Simulation summary

Compound	Space group	Case	measured	Method	Remark	Highest zone-center phonon [cm⁻¹]
Y2In2Se5S	#8	-4.5% [001] uniaxial strain, lateral dimensions fixed	-	PET-OMat-S+D3(BJ) (machine-learned potential)	without LO-TO splitting	296
SrCuSn	#194	-	-	HSE06	without LO-TO splitting	193
PtN2O2	R-3m	-	-	r²SCAN+D3(BJ)	without LO-TO splitting	2502
TiCoPtAl	I-4m2	-	-	PBEsol	without LO-TO splitting	363
Rh3Cd	#194	-	-	PET-MAD-S 1.6 (machine-learned potential)	without LO-TO splitting	223
CaRuRhP2	I-4m2	-	-	HSE06	without LO-TO splitting	426
BaTa2As2O11	#166	(11-20) plane strained biaxially by -1.2%	-	PBEsol	without LO-TO splitting	1055
Ba2TlSbO6	I4/m	-	-	PBEsol	without LO-TO splitting	671
Zn2La2CuAgP4	#8	-	-	r²SCAN	without LO-TO splitting	324
Cu2ZnGeTe4	#82	-	-	SevenNet-l3i5 (machine-learned potential)	without LO-TO splitting	209
V2MoO8	#35	+1% [001] uniaxial strain	-	PBEsol	without LO-TO splitting	978
MgCdHgSe3	#8	-	-	PBEsol	without LO-TO splitting	276
Ba2CdB2O6	#12	-	-	PBEsol	without LO-TO splitting	1219
HfPd2Cu	#139	-	-	PBEsol	without LO-TO splitting	201
Ca2Zn4S2TeSe3	#5	-	-	SevenNet-l3i5+D3(BJ) (machine-learned potential)	without LO-TO splitting	289
K2NaAs	#216	-	-	PET-OMat-S (machine-learned potential)	without LO-TO splitting	136
4H-SnS2	P63mc	+2% biaxial strain in the (0001) plane	unstrained SnS2 (P-3m1): highest zone-centre phonon = 339 cm⁻¹ (single crystal, room-temperature far-infrared reflectivity)	rev-vdW-DF2	without LO-TO splitting	330
MnP-type WP	#62	-	-	HSE06	without LO-TO splitting	439
MgSnSeO6	#149	-	-	r²SCAN	without LO-TO splitting	675
Ta2VCo2Ru	#12	-	-	PBEsol	without LO-TO splitting	343
orthorhombic V2O5	#59	ε_biax = +3% in the (100) plane, all other strains zero	unstrained V2O5 (layered V2O5 (PDF 41-1426), Pmmn): highest zone-centre phonon = 996 cm⁻¹ (powder, operando Raman spectroscopy)	PBEsol	without LO-TO splitting	1036
In3PAsSb	#8	-	-	r²SCAN	without LO-TO splitting	306
Sr3Ag2Zn2P4	#164	-	-	PBEsol	without LO-TO splitting	289
CaMg5Se6	#12	-	-	r²SCAN	without LO-TO splitting	318